With HISS+SOC, we obtain for the K₅AuP₂ (112̄0) surface (space group #166) (t_film = 13.9 Å) a calculated band gap of 0.70 eV.
With HSE06+D3, we obtain for MgTe (space group #166) a calculated band gap of 2.86 eV. When MgTe (phase not stated) is measured, the band gap is 3.5 eV (approximate value).
With r2SCAN+rVV10, we obtain for the Au₅Ag₄Ge (101) surface (space group #123) (t_film = 11.4 Å) a calculated band gap of 0.00 eV.
With HISS, we obtain for the (100) surface of BaMgAl2Si (space group Imm2) (9.0 Å film) a calculated band gap of 0.00 eV.
With DFT-HSE06, we obtain for Sc₂AsPO₈ (space group #38) a calculated band gap of 5.24 eV.
With vdW-DF2, we obtain for the LaPt₂ZnSi (100) surface (space group #129) (t_film = 4.2 Å) a calculated band gap of 0.00 eV.
Calculations on CsPb₂F₅ (space group #139) with DFT-HSE06 yield a calculated band gap of 4.92 eV.
With DFT (LDA), we obtain for AgGaSe₂O₈ (space group #12) a calculated band gap of 1.12 eV.
With MS-B86bl, we obtain for Ta₄Cr₃ (space group #191) a calculated band gap of 0.00 eV.
With WC, we obtain for PdPtNi₆B₄ (space group #38) a calculated band gap of 0.00 eV.
Calculations on the (001) surface of WMo2O6 (space group P42/mnm) (12.1 Å film) with DFT-PBEsol yield a calculated band gap of 0.00 eV.
With DFT-HSE06, we obtain for Sr₂GdO₄ (space group #55) (remark: doubtful) a calculated band gap of 0.44 eV.
Calculations on a 2D sheet of OsOCl₂ (space group #71) (N = 3 layers) with DFT (LDA) yield a calculated band gap of 0.00 eV.
Calculations on BaCa2MgSn2O8 (space group P-3) with DFT-HSE06 yield a calculated band gap of 4.36 eV.
With HSE03, we obtain for the (10-10) surface of Y3MnAl3Si2 (space group P-62m) (5.9 Å film) (remark: not the ground state) a calculated band gap of 0.00 eV.
Calculations on MgSn₇O₈ (space group #38) with sX-LDA yield a calculated band gap of 1.13 eV.
With DFT (LDA), we obtain for the CsRbLa₂O₄ (112̄0) surface (space group #187) (t_film = 7.4 Å) a calculated band gap of 1.73 eV.
Calculations on Nb₄MnRuIr₆ (space group #12) with DFT-HSE06 yield a calculated band gap of 0.00 eV.
Calculations on the GdMn₂Si₂ (100) surface (space group #139) (t_film = 5.8 Å) with PBEsol+DMFT (remark: 4f levels left out) yield a calculated band gap of 0.00 eV.
Calculations on the TeO₃ (101̄0) surface (space group #167) (t_film = 7.2 Å) with DFT-PBEsol yield a calculated band gap of 0.86 eV. Experimentally, bulk TeO3 (VF3-type rhombohedral (phase I, beta-TeO3), R-3c) has a band gap of 3.25 eV (powder).
With r2SCAN+D3(BJ)-ATM, we obtain for the Sr₂Ca₂In₂N (110) surface (space group #141) (t_film = 7.3 Å) a calculated band gap of 0.00 eV.
Calculations on the (001) surface of ScAu2Si (space group Cmcm) (6.9 Å film) with DFT-PBEsol yield a calculated band gap of 0.00 eV.
With DFT-HSE06, we obtain for LaInZnTe3 (space group P21/m) a calculated band gap of 1.14 eV.
Calculations on the (11-20) surface of Sc3O (space group P6322) (8.4 Å film) with HSE12s yield a calculated band gap of 0.00 eV.
With DFT-PBEsol, we obtain for the (001) surface of Ba4ZnO (space group Cmcm) (10.7 Å film) a calculated band gap of 0.00 eV.
With HISS, we obtain for YSc₄AlN₆ (space group #12) (remark: doubtful: the cell's symmetry or starting geometry may have kept it from a lower structure) a calculated band gap of 1.83 eV.
Calculations on the NiFe₂Se₄ (001) surface (space group #12) (t_film = 10.4 Å) with DFT-PBEsol yield a calculated band gap of 0.00 eV.
Calculations on Nb₃V₃Mo₆Si₄ (space group #1) with r2SCAN+D3(BJ) yield a calculated band gap of 0.00 eV.
With r2SCAN+D3(BJ), we obtain for the Zr₄AuIn₃ (110) surface (space group #123) (t_film = 4.4 Å) a calculated band gap of 0.00 eV.
With DFT-PBEsol, we obtain for PdNi₅ (space group #187) a calculated band gap of 0.00 eV.
Calculations on Ag₅SnSe₆ (space group #12) with DFT-HSE06 yield a calculated band gap of 0.00 eV.
With HSEsol, we obtain for NiAg2Cu4 (space group R3m) a calculated band gap of 0.00 eV.